DFT results

Sn₂WSiO₈ (space group R3m, No. 160), under 0.5 GPa pressure by GLLB-SC => calculated smallest direct gap 3.760 eV
SiGe (space group P3m1, No. 156), under 3 GPa pressure by GW (G0W0 from PBE) => calculated smallest direct gap 1.139 eV
Sc5InN6 (space group P4/mmm) by PBE0 => calculated smallest direct gap 1.868 eV
MgCdTe₂ (space group P3m1, No. 156), under 8 GPa pressure by GW (G0W0 from PBE) => calculated smallest direct gap 2.821 eV
InBN2 (space group R3m), at 10 GPa by GW (G0W0 from PBE) => calculated smallest direct gap 1.692 eV
hexagonal zinc sulfide by r2SCAN => calculated smallest direct gap 2.786 eV [measured: band gap = 3.91 eV (2H, 2 K, gap at Gamma)]
ferroelectric LiTaO3 (space group R3c), +2.4% biaxial strain in the (11-20) plane, other dimensions held by HSE06@PBE => calculated smallest direct gap 5.452 eV [measured: unstrained LiTaO3 (R3c): smallest direct gap = 4.9 eV (298 K)]
Ba₂ZrSnO₆ (space group P4/mmm, No. 123), -1.5% uniaxial deformation along [001] by HSE06@PBE => calculated smallest direct gap 4.541 eV [measured: unstrained BaZr0.5Sn0.5O3 (alloy, Pm-3m): band gap = 4.2 eV (UV-vis diffuse reflectance at room temperature)]
HfZrSSe₃ (space group P3m1, No. 156), (0001) biaxial strain, ε∥ = +1.5%, ε⊥ = 0 by HSE06 => calculated smallest direct gap 1.730 eV
AlBP₂, isolated sheet by r2SCAN => calculated smallest direct gap 2.079 eV
cadmium iodide, isolated sheet by SCAN => calculated smallest direct gap 3.053 eV
AlSb (space group F-43m) by HSE06@PBE => calculated smallest direct gap 2.134 eV [measured: smallest direct gap = 2.3 eV]
InScO₃ (space group R32, No. 155) by LDA => calculated smallest direct gap 3.059 eV
InGa₃S₄ (space group P3m1, No. 156), using the InGa₃Se₄ cell parameters by HSE06 => calculated smallest direct gap 1.428 eV
Hf₂SnSiO₈ (space group I-4m2, No. 119), (001) in-plane biaxial strain of +3% by PBE => calculated smallest direct gap 3.212 eV
SnZrTi₂O₈ (space group Pmm2, No. 25), under 9 GPa pressure by SCAN => calculated smallest direct gap 2.845 eV
In₂Ga₂Se₃Te (space group Fmm2, No. 42), strained +3.6% in shear between [010] and [001] by vdW-DF-C09 (remark: doubtful: the gap is so narrow that the bands may be crossed or inverted) => calculated smallest direct gap 0.273 eV
Te₂V₂O₉ (space group Fdd2, No. 43), (001) in-plane biaxial strain of +2% by PBE => calculated smallest direct gap 2.234 eV [measured: unstrained Te2V2O9 (Fdd2): band gap = 2.0 eV (single crystal, absorption edge)]
TiGeSi₂N₄O₂ (space group P1, No. 1) by LDA => calculated smallest direct gap 2.683 eV
InGa3Al2As6 (space group P3m1) by HSEsol => calculated smallest direct gap 1.070 eV
CaAl₂HfO₆ (space group Imm2, No. 44) by WC => calculated smallest direct gap 4.096 eV
Ca2CdSnCl8 (space group P4mm) by PBE0@PBE => calculated smallest direct gap 4.218 eV
ceria (CeO2) (space group Fm-3m), +1.5% shear strain between [110] and [001] by PBE0 => calculated smallest direct gap 4.351 eV [measured: unstrained CeO2 (cubic fluorite, Fm-3m): smallest direct gap = 3.27 eV (powder, UV-vis absorption)]
Sc₃AlN₄ (space group Cmmm, No. 65), +2% uniaxial deformation along [001] by PBE => calculated smallest direct gap 0.249 eV
Ba₂HfZrO₆ (space group P4/mmm, No. 123) by PBE => calculated smallest direct gap 3.570 eV
CsKPb₂I₆ (space group P4/mmm, No. 123) by HSE06 => calculated smallest direct gap 1.858 eV
W2MoO9 (space group P-3m1), +1.6% uniaxial strain along [0001] by HSE06@PBE => calculated smallest direct gap 2.138 eV
In₄SeS₃ (space group Pm, No. 6) by PBE => calculated smallest direct gap 1.438 eV
Al₃PSb₂ (space group P3m1, No. 156) by r2SCAN => calculated smallest direct gap 0.465 eV
H2CdO2 (space group P-3m1), -1.5% uniaxial strain along [0001], other dimensions held by PBE+D3(BJ) => calculated smallest direct gap 2.073 eV
ScGaO3 (space group R3c), +1% biaxial strain in the (0001) plane by PW91 => calculated smallest direct gap 3.417 eV
CsAu₃Se₂ (space group P-3m1, No. 164) by GW (G0W0 from PBE) => calculated smallest direct gap 2.459 eV